Computed values

Q: What does PET-OMAD-S (machine-learned potential) give for xenotime-type lutetium arsenate?
A: The C44 is 46.02 GPa, the maximum zone-centre phonon frequency ω<sub>max</sub> of the modelled cell is 830.7 cm⁻¹, the ν<sub>VRH</sub> is 0.298, the aggregate compressional wave velocity V<sub>P</sub> is 5.367 km s⁻¹, the transverse sound velocity v<sub>t</sub> of the polycrystalline aggregate is 2.881 km s⁻¹ and the θ<sub>D</sub> from the mean sound velocity is 406.8 K.

Q: What does PET-OMAD-S (machine-learned potential) give for diamond-cubic germanium in Fd-3m (under an applied pressure of 4.5 GPa)?
A: The polycrystalline shear modulus in the Voigt-Reuss-Hill approximation is 40.55 GPa, the Young's modulus (Voigt–Reuss–Hill average) is 104.8 GPa, the C11 is 122.1 GPa, the C12 is 65.10 GPa, the C44 is 51.37 GPa and the ν<sub>VRH</sub> is 0.292.
Measurements on Ge (Fd-3m) find a C44 of 67.1 GPa (at room temperature, by ultrasonic waves, on a single crystal). Measurements on Ge (Fd-3m) at ambient pressure find a shear modulus of 55 GPa (polycrystal, 298 K), a Young's modulus of 132 GPa and a C11 of 128.53 GPa (single crystal, 293 K, high purity). Measurements on Ge (diamond cubic, Fd-3m) at ambient pressure find a Poisson's ratio of 0.278 (125 to 375 K). Measurements on Ge (diamond, Fd-3m) at ambient pressure find a C12 of 48 GPa.

Task: estimate the GLLB-SC result for zinc blende ZnSe.
Answer: conduction-band effective mass 0.12 m0
In the lab, ZnSe (F-43m) shows an electron mass of 0.142 m_e.

Task: estimate the PBEsol result for Ag<sub>2</sub>InAu in P4/mmm.
Answer: V/N 17.8 Å³ per atom

Q: What does PBEsol give for NiIn<sub>2</sub> in I4/mcm?
A: The density of states N(E) averaged over approximately E<sub>F</sub> ± 0.2 eV is 0.446 states/eV per atom, the isotropically averaged Drude plasma energy is 6.517 eV, the bare in-plane plasma frequency ω<sub>p</sub>,ab is 6.966 eV, the intraband plasma frequency ω<sub>p</sub> (E ∥ c) is 5.511 eV, the product of resistivity and electron mean free path, averaged over directions is 10.31 10⁻¹⁶ Ω m² and the basal-plane resistivity scaling figure of merit (ρ<sub>0λ</sub>) is 9.498 10⁻¹⁶ Ω m².

Q: What does PBEsol give for IrO<sub>2</sub> (iridium oxide) in P4<sub>2</sub>/mnm ((001) biaxial strain, ε = +2.4%)?
A: The ρ<sub>ab</sub> (phonon-limited, 300 K) is 8.137 μΩ·cm, the phonon-limited resistivity along the c axis at 300 K is 14.27 μΩ·cm, the λ is 0.168 and the mean free path of electrons at 300 K is 13.92 nm.
Experiment gives unstrained IrO2 (rutile, P42/mnm) a resistivity of 28 μΩ cm (single crystal, in the basal plane, 300 K, resistivity) and a resistivity of 49 μΩ cm (single crystal, along c, 300 K, resistivity).

Q: What does PBE give for LaI<sub>3</sub> (lanthanum iodide) in P6<sub>3</sub>/m?
A: The calculated bandgap energy is 2.28 eV.
Measurements on LaI3 (Cmcm) find a band gap of 3.3 eV.

Task: estimate the PBEsol result for alpha-alane (aluminum hydride) ((0001) biaxial strain, ε = -0.75%).
Answer: C33 127.2 GPa, C44 58.27 GPa, strain energy E<sub>s</sub> 0.206 meV/atom, ν<sub>VRH</sub> 0.068, aggregate compressional wave velocity V<sub>P</sub> 8.174 km s⁻¹ and transverse sound velocity v<sub>t</sub> of the polycrystalline aggregate 5.564 km s⁻¹